First-principles data

| formula | symmetry | case | functional | result | lab value |
|---|---|---|---|---|---|
| CaNiO | P4₂/mmc, tetragonal | - | DFT-r2SCAN | crystal density 4.415 g/cm3; average nearest-neighbor distance 2.020 Å; a-axis length 3.612 Å; length of lattice vector c 6.618 Å; average O-site bond length (2 nearest neighbors) 1.806 Å | - |
| SrBr2 | R-3m | - | HSE06+D3 | crystal density 3.616 g/cm3; average nearest-neighbor distance 3.061 Å; a-axis length 4.586 Å; length of lattice vector c 37.43 Å; average Br-site bond length (3 nearest neighbors) 3.062 Å | SrBr2 (P4/n): density 4.21 g/cm³ |
| CaCdCu₄O₆ | Pmm2, orthorhombic | - | DFT-r2SCAN | crystal density 5.786 g/cm3; average nearest-neighbor distance 1.940 Å; a-axis length 4.032 Å; lattice parameter b 10.11 Å; length of lattice vector c 3.539 Å; average Cd-site bond length (8 nearest neighbors) 2.553 Å | - |
| Fe₂MnPd | Fm3̄m, cubic | - | DFT-r2SCAN | crystal density 8.444 g/cm3; average nearest-neighbor distance 2.593 Å; a-axis length 5.989 Å; average Pd-site bond length (8 nearest neighbors) 2.593 Å | - |
| Sc₂Rh₄ZnAl | P4/mmm, tetragonal | - | DFT-r2SCAN | crystal density 8.338 g/cm3; average nearest-neighbor distance 2.671 Å; a-axis length 4.371 Å; length of lattice vector c 6.191 Å; average Zn-site bond length (14 nearest neighbors) 2.864 Å | - |
| SnBr3 | R-3 | - | HSE06+D3 | crystal density 3.420 g/cm3; average nearest-neighbor distance 2.460 Å; a-axis length 7.082 Å; length of lattice vector c 24.04 Å; average Sn-site bond length (4 nearest neighbors) 2.549 Å | - |
| Ba₇AlBi₂O₂ | I4/mmm, tetragonal | - | DFT-r2SCAN | crystal density 5.599 g/cm3; average nearest-neighbor distance 3.000 Å; a-axis length 5.367 Å; length of lattice vector c 29.62 Å; average Al-site bond length (12 nearest neighbors) 3.856 Å | - |
| FeMnSe₃ | P2₁/m, monoclinic | - | DFT-PBEsol | crystal density 6.814 g/cm3; average nearest-neighbor distance 2.383 Å; a-axis length 6.040 Å; lattice parameter b 3.452 Å; length of lattice vector c 8.326 Å; cell angle beta (conventional cell) 102.5 deg | - |
| SrCo2Al9 | P6/mmm | - | DFT-r2SCAN | crystal density 3.586 g/cm3; average nearest-neighbor distance 2.498 Å; a-axis length 7.845 Å; length of lattice vector c 3.896 Å; average Co-site bond length (9 nearest neighbors) 2.437 Å | density 3.49 g/cm³ (single crystal, measured density), a = 7.899, c = 3.916 Å (powder XRD) |
| MoS3 | P-421m | - | DFT-PBEsol | crystal density 3.232 g/cm3; average nearest-neighbor distance 2.211 Å; a-axis length 9.139 Å; length of lattice vector c 4.727 Å; average distance from the S site to its first coordination shell 2.221 Å | - |
| Ni₉AlSn₂ | I4/mmm, tetragonal | 67% unlike-species pairs, I4/mmm ordering | DFT-r2SCAN | crystal density 9.087 g/cm3; average nearest-neighbor distance 2.544 Å; a-axis length 5.155 Å; length of lattice vector c 21.81 Å | - |
| C₂H₄Te₂ | Pna2₁, orthorhombic | - | rVV10 | crystal density 3.494 g/cm3; average nearest-neighbor distance 1.421 Å; a-axis length 18.22 Å; lattice parameter b 4.465 Å; length of lattice vector c 6.620 Å; average distance from the Te site to its first coordination shell 1.872 Å | - |
| Y₈Se₃ | R3̄m, rhombohedral | - | r2SCAN+rVV10 | crystal density 4.943 g/cm3; average nearest-neighbor distance 3.116 Å; a-axis length 3.831 Å; length of lattice vector c 75.17 Å; average distance from the Y site to its first coordination shell 3.225 Å | - |
| γ′-Co₄N | - | -1% axial strain in the [001] direction | DFT-PBEsol | crystal density 8.437 g/cm3; average nearest-neighbor distance 1.979 Å; shortest N–neighbor distance in the first coordination shell 1.816 Å; longest N bond length in the first coordination shell 1.839 Å; average transverse strain 0.249 % | - |
| Cu₂ZrTe₃ | P2₁/m, monoclinic | - | r2SCAN+D3(BJ) | crystal density 6.483 g/cm3; average nearest-neighbor distance 2.644 Å; a-axis length 7.555 Å; lattice parameter b 3.981 Å; length of lattice vector c 10.57 Å; cell angle beta (conventional cell) 104.4 deg | - |
| Hg2Pt2Ga | P4/mbm | - | DFT-r2SCAN | crystal density 15.37 g/cm3; average nearest-neighbor distance 2.614 Å; a-axis length 6.596 Å; length of lattice vector c 4.276 Å; shortest distance between platinum and a neighbouring atom 2.507 Å | - |
| RbCd₄Bi₃ | P4/mmm, tetragonal | - | DFT-r2SCAN | crystal density 7.251 g/cm3; average nearest-neighbor distance 3.111 Å | - |
| V₆CrMn | Cmmm, orthorhombic | - | DFT-r2SCAN | crystal density 6.816 g/cm3; average nearest-neighbor distance 2.514 Å; a-axis length 5.810 Å; lattice parameter b 11.88 Å; length of lattice vector c 2.912 Å; average Cr-site bond length (8 nearest neighbors) 2.501 Å | - |
| Sn₂Pb₂SeTe₃ | I4/mmm, tetragonal | - | DFT-r2SCAN | crystal density 7.121 g/cm3; average nearest-neighbor distance 3.132 Å; a-axis length 6.390 Å; length of lattice vector c 12.72 Å; average Pb-site bond length (6 nearest neighbors) 3.192 Å | - |
| Ca₂PbBr₆ | P3̄1m, trigonal | - | HSE06+D3 | crystal density 4.071 g/cm3; average nearest-neighbor distance 2.928 Å; a-axis length 7.505 Å; length of lattice vector c 6.412 Å; average Br-site bond length (3 nearest neighbors) 2.954 Å | - |
| TaNb₂W₄Cu | R3̄m, rhombohedral | - | DFT-r2SCAN | crystal density 14.96 g/cm3; average nearest-neighbor distance 2.689 Å; a-axis length 4.496 Å; length of lattice vector c 22.18 Å; average Cu-site bond length (8 nearest neighbors) 2.746 Å | - |
| YAg₂Zn | C2/c, monoclinic | - | DFT-PBEsol | crystal density 7.982 g/cm3; average nearest-neighbor distance 2.706 Å; a-axis length 5.266 Å; lattice parameter b 12.85 Å; length of lattice vector c 5.194 Å; cell angle beta (conventional cell) 118.9 deg | - |
| GaBr2I | P63/mmc | - | DFT-HSE06 | crystal density 3.399 g/cm3; average nearest-neighbor distance 2.823 Å; a-axis length 4.903 Å; length of lattice vector c 16.73 Å; average Ga-site bond length (6 nearest neighbors) 3.196 Å | - |
| CoNiFe6 | Cmmm | - | DFT-PBEsol | crystal density 8.610 g/cm3; average nearest-neighbor distance 2.414 Å; a-axis length 2.798 Å; lattice parameter b 3.942 Å; length of lattice vector c 15.83 Å; average Fe-site bond length (14 nearest neighbors) 2.582 Å | - |
| CoAl₅ | P4/mmm, tetragonal | - | DFT-r2SCAN | crystal density 3.729 g/cm3; average nearest-neighbor distance 2.602 Å; a-axis length 2.758 Å; length of lattice vector c 11.35 Å; average Co-site bond length (12 nearest neighbors) 2.550 Å | - |
| SnMo₂Se₄Te₂ | P3m1, trigonal | - | rev-vdW-DF2 | crystal density 6.682 g/cm3; average nearest-neighbor distance 2.682 Å; a-axis length 3.528 Å; length of lattice vector c 20.33 Å; average Sn-site bond length (6 nearest neighbors) 2.721 Å | - |
| CaPbCu4O6 | Pmm2 | - | DFT-r2SCAN | crystal density 6.288 g/cm3; average nearest-neighbor distance 1.954 Å; a-axis length 4.016 Å; lattice parameter b 10.63 Å; length of lattice vector c 3.693 Å; average Pb-site bond length (8 nearest neighbors) 2.716 Å | - |
| Cu₄Zn₃ | I4/mmm, tetragonal | - | DFT-r2SCAN | crystal density 8.595 g/cm3; average nearest-neighbor distance 2.503 Å; a-axis length 2.951 Å; length of lattice vector c 19.98 Å; average Cu-site bond length (13 nearest neighbors) 2.659 Å | - |
| AlGaSSe₂ | Cm, monoclinic | 71% unlike-species pairs, Cm ordering | DFT-HSE06 | crystal density 3.886 g/cm3; average nearest-neighbor distance 2.287 Å | - |
| Ti₂Fe₇ | Fmmm, orthorhombic | - | DFT-PBEsol | crystal density 7.657 g/cm3; average nearest-neighbor distance 2.342 Å; a-axis length 4.477 Å; lattice parameter b 8.153 Å; length of lattice vector c 11.56 Å; average distance from the Fe site to its first coordination shell 2.532 Å | - |
| SrMg₅Pb₂O | Cm, monoclinic | - | DFT-PBEsol | crystal density 5.343 g/cm3; average nearest-neighbor distance 2.432 Å; a-axis length 11.61 Å; lattice parameter b 6.497 Å; length of lattice vector c 5.278 Å; cell angle beta (conventional cell) 93.15 deg | - |
| Li₄Au₃Sb | I4/mmm, tetragonal | - | DFT-PBEsol | crystal density 9.844 g/cm3; average nearest-neighbor distance 2.701 Å; a-axis length 4.174 Å; length of lattice vector c 14.34 Å; average Li-site bond length (14 nearest neighbors) 2.928 Å | - |